WMoPt2 (P4/mmm, #123) by DFT-r2SCAN (remark: without LO-TO splitting) => top optical phonon 220 cm-1
Hf4GaPb (I422, #97), at the lattice parameters of Hf4AlPb by DFT-HSE06 (remark: without LO-TO splitting) => top optical phonon 239 cm-1
B5P2AsBi2 (C2), at 5 GPa by DFT-r2SCAN (remark: without LO-TO splitting) => top optical phonon 766 cm-1
InGa3PBi3 (Pmm2) by DFT-HSE06 (remark: without LO-TO splitting) => top optical phonon 296 cm-1
Ti2Rh (I4/mmm), -1.2% biaxial strain in the (001) plane by DFT-PBEsol (remark: without LO-TO splitting) => top optical phonon 349 cm-1
FeB-type hafnium monosilicide by DFT-r2SCAN (remark: without LO-TO splitting) => top optical phonon 409 cm-1
Ba2Sr2P2O (I4/mmm, #139), (001) plane strained biaxially by +2%, remaining dimensions unchanged by DFT-r2SCAN (remark: without LO-TO splitting) => top optical phonon 304 cm-1
NbRu3B (Pm-3m) by DFT-HSE06 (remark: without LO-TO splitting) => top optical phonon 694 cm-1
ZrVI6 (P-31m, #162), under 8 GPa by PET-OMat-S+D3(BJ) (machine-learned potential) (remark: not the ground state; without LO-TO splitting) => top optical phonon 255 cm-1
SrFeCoSi2 (I-4m2, #119) by DFT-r2SCAN (remark: without LO-TO splitting) => top optical phonon 425 cm-1
BeHgCdS3 (Imm2) by DFT-PBEsol (remark: without LO-TO splitting) => top optical phonon 514 cm-1
MgBeAsH (P3m1) by DFT-HSE06 (remark: without LO-TO splitting) => top optical phonon 1571 cm-1
chalcopyrite AGSe by DFT (LDA) (remark: without LO-TO splitting) => top optical phonon 246 cm-1; vs observed: highest zone-centre phonon 252.1 cm⁻¹ (polarised infrared spectroscopy)
In3Al3P2Sb4 (P3m1, #156), at the lattice parameters of Ga3Al3P2Sb4 by DFT-r2SCAN (remark: without LO-TO splitting) => top optical phonon 466 cm-1
TaTiSb (P4/nmm, #129) by DFT-PBEsol (remark: without LO-TO splitting) => top optical phonon 330 cm-1
B11 TiCu, +3% equibiaxial strain in (110) by EAM (force field) (remark: without LO-TO splitting) => top optical phonon 253 cm-1